Computed values

PET-OMAD-S (machine-learned potential) run on GeSi2N4 (Cc), +1% biaxial strain in the (001) plane finished: strain-induced change in total energy = 3.022 meV per atom, mean in-plane stress (negative in compression) = 4.659 GPa
rVV10 run on cubic Li₂AgIn (#225) finished: lowest ω_opt(Γ) (< 0 if imaginary) = 81.50 cm⁻¹
DFT (PBEsol) run on orthorhombic CuGaSe₂ (CGSe) (#31), ε_biax = -1% in the (100) plane finished: mean atomic volume = 22.0 Å³ per atom [lab value: unstrained CuGaSe2 (I-42d): volume = 21.76 Å³/atom (293 K, diffraction)]
HSE06@PBE run on monoclinic Cs₂ClBr (#12) finished: computed min. direct gap = 5.540 eV